DFT results

[LDA] CsRbZn2P2 [P-3m1], (11-20) surface, 10.2 Å film: calculated minimum direct band gap = 0.985 eV
[HSE06] RbCl2(100) surface [I4/mmm], 9.0 Å thick: calculated minimum direct band gap = 3.559 eV
[rev-vdW-DF2] At2Br [C2], sheet, 4 layers: calculated minimum direct band gap = 0.857 eV
[HSE06] IrCuS2(11-20) surface [R-3m], 10.7 Å thick: calculated minimum direct band gap = 1.230 eV
[HSE06] SrPbSe2 [P4/mmm], (110) surface, 12.3 Å film: calculated minimum direct band gap = 1.826 eV
[PBEsol+D3(BJ)] KBiSe2 [R3m]: calculated minimum direct band gap = 1.461 eV [observed: KBiSe2 (alloy, Fm-3m): band gap = 0.84 eV (diffuse reflectance)]
[HSEsol] BaPdS2, (110) film, about 11 Å thick, with Pb for the outermost Ba: calculated minimum direct band gap = 1.731 eV
[r2SCAN] alpha-IrLi2O3(010) surface [C2/m], 12.6 Å thick: calculated minimum direct band gap = 0.204 eV [observed: bulk IrLi2O3 (C2/m): band gap = 0.34 eV (optical conductivity onset)]
[HSE06] CrLa2O6(001) surface [C2/c], 4.0 Å thick: calculated minimum direct band gap = 4.120 eV [observed: bulk CrLa2O6 (C2/c): band gap = 2.39 eV (powder, diffuse reflectance absorption edge)]
[HISS] In2Ti6O [Fm-3m]: calculated minimum direct band gap = 0.427 eV, directional harmonic mean hole mass ⟨1/m_h*⟩⁻¹ = 1.106 m_0
[r2SCAN] PdFr2Br6 [Fm-3m]: calculated minimum direct band gap = 0.996 eV
[HISS] VTlCs2Se4(100) surface [I-42m], 12.7 Å thick: calculated minimum direct band gap = 2.539 eV
[HSE06] Ti2La2O7, (110) thin film, ~12 Å thick, indexed on the ordered crystal's axes: calculated minimum direct band gap = 5.487 eV
[HSE06] NbAlO4 [C2/c]: calculated minimum direct band gap = 4.491 eV, directional harmonic mean hole mass ⟨1/m_h*⟩⁻¹ = 1.054 m_0
[HISS] CdSiSb2, (110) thin film, ≈9-Å-thick layer with the outermost Sb substituted by As, indices in the ordered crystal's lattice basis: calculated minimum direct band gap = 1.162 eV
[HSEsol] Al2In3Sb5(100) surface [Imm2], 4.5 Å thick: calculated minimum direct band gap = 1.862 eV
[PBEsol] HgCdS2(010) surface [Pmc21], 7.2 Å thick: calculated minimum direct band gap = 1.032 eV
[HISS] Al6P5Sb [C2], (100) surface, 17.7 Å film: calculated minimum direct band gap = 1.748 eV
[HISS] BeLiAs [P63mc]: calculated minimum direct band gap = 2.756 eV
[HSE06+D3(BJ)] Li2HOCl [P4mm], nanosheet, thickness 1 layer: calculated minimum direct band gap = 4.866 eV
[HISS] V2Mg2O7(110) surface [C2/m], 10.1 Å thick: calculated minimum direct band gap = 5.394 eV
[BEEF-vdW] GeO2(010) surface [Pna21], 14.3 Å thick: calculated minimum direct band gap = 2.346 eV [observed: bulk GeO2 (rutile, P42/mnm): optical gap = 5.35 eV (direct-allowed transition)]
[HSE06+D3(BJ)] Hf5S6Se4 [C2/m], nanosheet, thickness 1 layer: calculated minimum direct band gap = 1.790 eV, directional harmonic mean hole mass ⟨1/m_h*⟩⁻¹ = 0.229 m_0
[r²SCAN+rVV10] MgKRbH4 [I4mm]: calculated minimum direct band gap = 4.143 eV